Computed values

| compound | symmetry | system | theory | remark | result | experimental value |
|---|---|---|---|---|---|---|
| tetragonal NbAs2 | I4/mmm, tetragonal | neutral arsenic-on-niobium antisite defect, supercell of 27 atoms | PBE | - | density of states within about 0.4 eV of the Fermi energy 0.435 states/eV per atom | - |
| orthorhombic ordered Ta0.5Nb0.5N | Pmc21, orthorhombic | titanium at the tantalum position, dopant: Ti, 25% | PBE | - | density of states within about 0.4 eV of the Fermi energy 0.394 states/eV per atom | - |
| trigonal Co3AlFe2 | P-3m1, trigonal | - | LDA | - | density of states within about 0.4 eV of the Fermi energy 0.487 states/eV per atom; degree of spin polarisation around E_F -21.19 %; largest atomic spin magnetic moment 2.899 Bohr magnetons | - |
| tetragonal CuBi2 | I4/mcm, tetragonal | nickel at the copper position, 1/8 substitution | PBEsol | - | density of states within about 0.4 eV of the Fermi energy 0.483 states/eV per atom | - |
| trigonal ordered Si0.5Ge0.25Sn0.25 | P3m1, trigonal | - | PBEsol | - | density of states within about 0.4 eV of the Fermi energy 0.103 states/eV per atom | - |
| trigonal TaSnS4 | P-3m1, trigonal | neutral tin-on-sulfur antisite defect (next to 3 Ta), supercell of 24 atoms | PBE+D3(BJ) | - | density of states within about 0.4 eV of the Fermi energy 0.375 states/eV per atom | - |
| Ti2CN | C2/m | O substituting for N, 25% O | vdW-DF2 | - | density of states within about 0.4 eV of the Fermi energy 0.370 states/eV per atom | - |
| 1T-TiS2 | P-3m1, trigonal | with +1.5% equibiaxial strain applied parallel to (0001) | PBE+D3(BJ) | doubtful | density of states within about 0.4 eV of the Fermi energy 0.210 states/eV per atom | - |
| trigonal TaNb2CN2 | P3m1, trigonal | boron at the carbon position, 1/4 substitution | r2SCAN | - | density of states within about 0.4 eV of the Fermi energy 0.429 states/eV per atom | - |
| CoNi | R-3m | - | r2SCAN | - | density of states within about 0.4 eV of the Fermi energy 1.002 states/eV per atom; degree of spin polarisation around E_F -75.82 %; largest atomic spin magnetic moment 1.905 Bohr magnetons | CoNi (alloy, Fm-3m): ordered moment 1.8 μB (for Co, neutron diffuse scattering) |
| cubic Laves phase LuAl2 | Fd-3m, cubic | - | SCAN | - | density of states within about 0.4 eV of the Fermi energy 0.477 states/eV per atom | - |
| orthorhombic TaW3S8 | Pmm2, orthorhombic | - | PBEsol | - | density of states within about 0.4 eV of the Fermi energy 0.212 states/eV per atom | - |
| cubic Hf4C3N | Pm-3m, cubic | neutral nitrogen monovacancy, supercell of 32 atoms | PBEsol | - | density of states within about 0.4 eV of the Fermi energy 0.212 states/eV per atom | - |
| Zr2TaTiSi8 | C222 | - | RPBE | - | density of states within about 0.4 eV of the Fermi energy 0.259 states/eV per atom | - |
| tetragonal MoGeSi | I4mm, tetragonal | tungsten at the molybdenum position, 1/9 substitution | PBE | - | density of states within about 0.4 eV of the Fermi energy 0.195 states/eV per atom | - |
| orthorhombic Ti3NbC2 | Imm2, orthorhombic | tantalum at the titanium position (site 2 of 3), dopant: Ta, 16.7% | r2SCAN | - | density of states within about 0.4 eV of the Fermi energy 0.614 states/eV per atom | - |